Simulation summary

Within HSE06 hybrid DFT, cubic double perovskite Sr2AlNbO6 is found to have an a of 7.770 Å. Experiment gives it a = 7.786 Å (experimental cell edge).

monoclinic KMnCl3 in P2_1/m, no. 11 was studied in HSE06 hybrid DFT (remark: not the ground state), where its a equals 7.534 Å, its unit-cell parameter b equals 5.287 Å, its cell parameter along the c axis equals 8.557 Å, its ρ_calc equals 2.064 g/cm³, its nearest-neighbor distance averaged over all atoms equals 2.530 Å and its conventional unit cell angle β equals 108.9 degrees. As measured, KMnCl3 (tetragonal perovskite) has a density of 2.67 g/cm³ (flotation in toluene).

Within HSE06 hybrid DFT, tetragonal BaIn2Te4 in I422, no. 97 is found to have an a of 8.667 Å, a cell parameter along the c axis of 7.146 Å, a ρ_calc of 5.429 g/cm³, a nearest-neighbor distance averaged over all atoms of 2.933 Å and a smallest interatomic separation of 2.812 Å.

hexagonal Fr3OI in P6_3/mmc, no. 194 was studied in r2SCAN meta-GGA, where its a equals 8.308 Å and its cell parameter along the c axis equals 7.305 Å.

Within r2SCAN meta-GGA, cubic Fe2GaAl in Pm-3m, no. 221 is found to have an a of 5.870 Å.

A Zr atom occupying a Ti lattice site in tetragonal Ta3TiC4 in I4/mmm, no. 139 (1/4 substitution) was studied in r2SCAN meta-GGA, where its a equals 4.462 Å, its cell parameter along the c axis equals 8.905 Å, its mean distance between the dopant and its 6 nearest neighbours equals 2.276 Å and its relative change in volume per atom equals 1.427 %.

As substituting for O in rock-salt SrO in Fm-3m (1 in 16) was studied in r2SCAN meta-GGA, where its a equals 5.259 Å, its mean distance between the dopant and its 6 nearest neighbours equals 2.841 Å and its relative change in volume per atom equals 5.292 %.

Within r2SCAN meta-GGA, Ga substituting for Si (site 4 of 5) in W4GeSi7 in P4mm (1 in 28) is found to have an a of 4.562 Å, a cell parameter along the c axis of 7.879 Å, a mean distance between the dopant and its 10 nearest neighbours of 2.665 Å and a relative change in volume per atom of 0.321 %.

A Ni atom occupying an Al lattice site in tetragonal ScAl2Si in P4/mmm, no. 123 (1/16 substitution) was studied in r2SCAN meta-GGA (remark: doubtful: the cell may not be fully relaxed), where its a equals 3.944 Å, its cell parameter along the c axis equals 4.157 Å, its mean distance between the dopant and its 12 nearest neighbours equals 2.755 Å and its relative change in volume per atom equals -2.037 %.

Within HSE06 hybrid DFT, a S atom occupying an O lattice site (site 3 of 4) in triclinic K6CuSi2O8 in P-1, no. 2 (12.5% S substitution) is found to have an a of 6.328 Å, a unit-cell parameter b of 6.610 Å, a cell parameter along the c axis of 8.029 Å, a mean dopant–nearest-neighbour distance of 2.179 Å and a relative change in volume per atom of 8.600 %.

cubic PuAl3 in Pm-3m, no. 221 was studied in GGA-PBEsol (remark: not the ground state), where its a equals 4.224 Å. Experiment gives it a = 4.262 Å (Cu3Au type).

trigonal Sc3Ir2Ni in P-3m1, no. 164 was studied in r2SCAN meta-GGA, where its a equals 4.522 Å and its cell parameter along the c axis equals 11.05 Å.

Within r2SCAN meta-GGA, tetragonal Cu2ZnAlSe4 in I-42m, no. 121 is found to have an a of 5.518 Å and a cell parameter along the c axis of 11.35 Å.

Within r2SCAN meta-GGA, an Al atom occupying a Cd lattice site in orthorhombic CdPdPt2O6 in Cmmm, no. 65 (1/4 substitution) is found to have an a of 7.125 Å, a unit-cell parameter b of 10.08 Å, a cell parameter along the c axis of 3.213 Å, a mean distance between the dopant and its 8 nearest neighbours of 2.207 Å and a relative change in volume per atom of -1.303 %.

A S atom occupying a Sb lattice site (site 7 of 7) in monoclinic In4Al3Sb7 in Cm, no. 8 (1/21 substitution) was studied in r2SCAN meta-GGA, where its a equals 7.806 Å, its unit-cell parameter b equals 4.516 Å, its cell parameter along the c axis equals 25.87 Å, its mean distance between the dopant and its 4 nearest neighbours equals 2.630 Å and its relative change in volume per atom equals -0.674 %.

Within r2SCAN meta-GGA, an As atom occupying a Si lattice site in half-Heusler LiAlSi (1/16 substitution) is found to have an a of 5.918 Å, a mean distance between the dopant and its 8 nearest neighbours of 2.625 Å and a relative change in volume per atom of 0.000 %.